Simulation summary

Al4AsIn3Sb6 (R3m) by PET-OMAD-S (machine-learned potential) → atomic volume 30 Å3/atom
ClF3Ge (Cmc2_1), pressure: 3 GPa by optB88-vdW → atomic volume 16 Å3/atom
MoP2 (Cmc21), at 9 GPa by r2SCAN meta-GGA → atomic volume 14 Å3/atom
ordered Cd0.25Mg0.5Zn0.25S (P3m1), ordered, space group P3m1, 10% unlike pairs by r2SCAN meta-GGA → atomic volume 23 Å3/atom
CoNb3Ni2Si3 (P3m1), (0001) biaxial strain, ε = +1% by GGA-PBEsol → atomic volume 15 Å3/atom
Hf2PdSi2 (C2/m) by HSE06 hybrid DFT → atomic volume 17 Å3/atom
B2 InLa by PET-MAD-S 1.6 (machine-learned potential) → atomic volume 31 Å3/atom
alpha-OPb by rVV10 → atomic volume 21 Å3/atom; vs lab value: volume 19.68 Å³/atom (77 K, diffraction)
P3SSc4 (Cmmm), (100) biaxial strain, ε = -0.8% by DFT-LDA → atomic volume 17 Å3/atom
La4AgAuPb4 (Cm) by PET-OMAD-S (machine-learned potential) → atomic volume 29 Å3/atom
AgCu5Ni (R3m) by GGA-PBEsol → atomic volume 12 Å3/atom
As4BeGeSiZn (C2), ordered I-4 structure by r2SCAN meta-GGA → atomic volume 21 Å3/atom